DFT results

Task: estimate the PBEsol result for wurtzite AlAs (P63mc) (-3% biaxial strain in the (0001) plane).
Answer: lattice constant a 3.888 Å, c lattice constant 6.692 Å, density 3.864 g/cm3, mean nearest-neighbour (NN) spacing 2.415 Å, shortest bond length from Al to its first coordination sphere 2.415 Å and d$_{max}$ from Al to its first coordination shell 2.456 Å
As measured, unstrained AlAs (zincblende, F-43m) has a density of 3.76 g/cm³.

Task: estimate the PBE+D3(BJ) result for δ-Sb$_{2}$Te (+1% biaxial strain in the (0001) plane).
Answer: lattice constant a 4.350 Å, c lattice constant 17.03 Å, density 6.627 g/cm3, mean nearest-neighbour (NN) spacing 3.002 Å, shortest bond length from Te to its first coordination sphere 3.023 Å and d$_{max}$ from Te to its first coordination shell 3.398 Å
Experimentally, unstrained Sb2Te (P-3m1) has a = 4.272, c = 17.633 Å.

Q: What does PBEsol give for Mn$_{6}$In$_{2}$CN (P4/mmm) (-0.5% biaxial strain in the (001) plane)?
A: The lattice constant a is 3.820 Å, the c lattice constant is 7.704 Å, the density is 8.644 g/cm3, the mean nearest-neighbour (NN) spacing is 2.066 Å, the shortest bond length from C to its first coordination sphere is 1.910 Å and the d$_{max}$ from C to its first coordination shell is 1.951 Å.

Task: estimate the PBE result for ordered Hf$_{1.5}$Zr$_{1.5}$N$_{2}$ (C2/m) (-3% uniaxial strain along [001]).
Answer: lattice constant a 15.92 Å, b-axis lattice constant 3.270 Å, c lattice constant 5.453 Å, density 10.22 g/cm3, mean nearest-neighbour (NN) spacing 2.249 Å and shortest bond length from Zr to its first coordination sphere 2.250 Å

Q: What does PBEsol give for HfZr2TiN4 (Pmm2)?
A: The lattice constant a is 3.154 Å, the b-axis lattice constant is 4.471 Å, the c lattice constant is 6.315 Å, the density is 8.669 g/cm3 and the mean nearest-neighbour (NN) spacing is 2.199 Å.

Q: What does PBEsol give for ordered Hf$_{0.125}$Ti$_{0.875}$N (P2/m) (-1% biaxial strain in the (100) plane)?
A: The lattice constant a is 5.238 Å, the b-axis lattice constant is 2.974 Å, the c lattice constant is 9.860 Å, the density is 6.868 g/cm3, the mean nearest-neighbour (NN) spacing is 2.095 Å and the shortest bond length from Ti to its first coordination sphere is 2.083 Å.

Q: What does PBEsol give for LaCN$_{2}$Cl (P2$_{1}$/m) (+3% biaxial strain in the (001) plane)?
A: The lattice constant a is 5.467 Å, the b-axis lattice constant is 4.104 Å, the c lattice constant is 7.289 Å, the density is 4.428 g/cm3, the mean nearest-neighbour (NN) spacing is 1.852 Å and the shortest bond length from La to its first coordination sphere is 2.554 Å.
Measurements on LaCN2Cl (P21/m) find a = 5.33, b = 4.03, c = 7.545 Å (single crystal, 293 K, single-crystal X-ray diffraction, on the paper's own axes).

Task: estimate the PBE result for Zr$_{2}$V$_{3}$Pb$_{3}$Si (P$\bar{6}$2m).
Answer: lattice constant a 8.480 Å and c lattice constant 5.730 Å

Q: What does r2SCAN give for rock-salt SnTe (at 1 GPa)?
A: The lattice constant a is 6.312 Å, the density is 6.505 g/cm3, the mean nearest-neighbour (NN) spacing is 3.156 Å, the shortest bond length from Sn to its first coordination sphere is 3.156 Å, the d$_{max}$ from Sn to its first coordination shell is 3.156 Å and the volume change is -2.125 %.
In experiments on SnTe (fcc, Fm-3m) at ambient pressure, a = 6.313 Å (298 K). In experiments on SnTe (rock salt, Fm-3m) at ambient pressure, the density is 6.383 g/cm³ (300 K).

Task: estimate the PBE+D3(BJ) result for 3R-WS$_{2}$ (-1.5% biaxial strain in the (0001) plane).
Answer: lattice constant a 3.110 Å, c lattice constant 18.24 Å, density 8.086 g/cm3, mean nearest-neighbour (NN) spacing 2.398 Å, shortest bond length from W to its first coordination sphere 2.398 Å and d$_{max}$ from W to its first coordination shell 2.399 Å
Experiment gives unstrained WS2 (3R, R3m) a density of 7.73 g/cm³. Experiment gives unstrained WS2 (rhombohedral, R3m) a = 3.162, c = 18.5 Å.

Q: What does PBEsol give for La$_{2}$FeAlO$_{6}$ (R$\bar{3}$) (-1.5% uniaxial strain along [0001])?
A: The lattice constant a is 5.513 Å, the c lattice constant is 12.80 Å, the density is 6.752 g/cm3, the mean nearest-neighbour (NN) spacing is 2.009 Å, the shortest bond length from O to its first coordination sphere is 1.894 Å and the d$_{max}$ from O to its first coordination shell is 1.998 Å.

Q: What does PBE give for ordered Sn$_{1.5}$Ge$_{0.5}$C (I$\bar{4}$m2) (+1.5% uniaxial strain along [110])?
A: The lattice constant a is 3.862 Å, the c lattice constant is 16.38 Å, the density is 6.159 g/cm3, the mean nearest-neighbour (NN) spacing is 2.320 Å, the shortest bond length from Sn to its first coordination sphere is 2.260 Å and the d$_{max}$ from Sn to its first coordination shell is 2.574 Å.